Simulation summary

- ScLuAl<sub>2</sub>O<sub>6</sub> (space group No. 14), external pressure of 3 GPa: HSE06 calculated smallest valence-to-conduction band gap at the same k-point 4.880 eV
- tetragonal ZrO<sub>2</sub>, (001) plane strained biaxially by +3%, remaining dimensions unchanged: RPBE calculated smallest valence-to-conduction band gap at the same k-point 3.668 eV; vs measured: ZrO2 (tetragonal, P42/nmc): smallest direct gap = 5.87 eV (film, nanostructure, 5 nm layers in Al2O3 nanolaminate, Al2O3 absorption subtracted, optical transmission and reflection)
- ScAlB<sub>2</sub>N<sub>4</sub> (space group No. 156), at the lattice parameters of GaAlB<sub>2</sub>N<sub>4</sub>: HSEsol calculated smallest valence-to-conduction band gap at the same k-point 3.039 eV
- Rb<sub>2</sub>SnCl<sub>6</sub> (space group No. 225): r²SCAN calculated smallest valence-to-conduction band gap at the same k-point 2.889 eV; vs measured: optical gap = 4.42 eV (powder, diffuse reflectance)
- ordered AlSe<sub>0.5</sub>S<sub>0.5</sub> (space group No. 164), at the lattice parameters of Ga<sub>2</sub>SeS: HSE06@PBE calculated smallest valence-to-conduction band gap at the same k-point 3.015 eV
- LuCl<sub>3</sub> (space group No. 176): HSE03 calculated smallest valence-to-conduction band gap at the same k-point 4.933 eV
- MgZn<sub>3</sub>Cd<sub>2</sub>O<sub>6</sub> (space group No. 8), ε<sub>biax</sub> = +1% in the (100) plane: r²SCAN+D3(BJ) calculated smallest valence-to-conduction band gap at the same k-point 0.962 eV
- ordered KCl<sub>0.5</sub>Br<sub>0.5</sub> (space group No. 166), ε<sub>biax</sub> = -0.8% in the (0001) plane: PBE calculated smallest valence-to-conduction band gap at the same k-point 4.471 eV
- ordered Mg<sub>0.5</sub>Zn<sub>0.5</sub>O (space group No. 156), ε<sub>biax</sub> = -3% in the (0001) plane: GW (G0W0@PBE) calculated smallest valence-to-conduction band gap at the same k-point 3.602 eV; vs measured: Mg0.5Zn0.5O (alloy, P63mc): band gap = 4.5 eV (film)
- alpha-CsPbBr<sub>3</sub>, under uniaxial strain of +3% in the [110] direction: PBE calculated smallest valence-to-conduction band gap at the same k-point 1.465 eV
- ScCoO<sub>3</sub> (space group No. 62), external pressure of 3 GPa: PBEsol calculated smallest valence-to-conduction band gap at the same k-point 0.554 eV
- PbMg<sub>5</sub>S<sub>3</sub>Se<sub>3</sub> (space group No. 8), external pressure of 2 GPa: HSE06@PBE calculated smallest valence-to-conduction band gap at the same k-point 3.158 eV
- B-Nb2O5 (space group C2/c): r²SCAN calculated smallest valence-to-conduction band gap at the same k-point 3.089 eV; vs measured: Nb2O5 (orthorhombic, Pbam): band gap = 3.5 eV
- LiAsI<sub>4</sub> (space group No. 12): HSE06@PBE calculated smallest valence-to-conduction band gap at the same k-point 2.321 eV
- Al2CS (space group R3m), -3% biaxial strain in the (0001) plane, other dimensions held: HSE06@PBE calculated smallest valence-to-conduction band gap at the same k-point 2.625 eV
- Al<sub>2</sub>AsNO<sub>8</sub> (space group No. 16): r²SCAN calculated smallest valence-to-conduction band gap at the same k-point 3.453 eV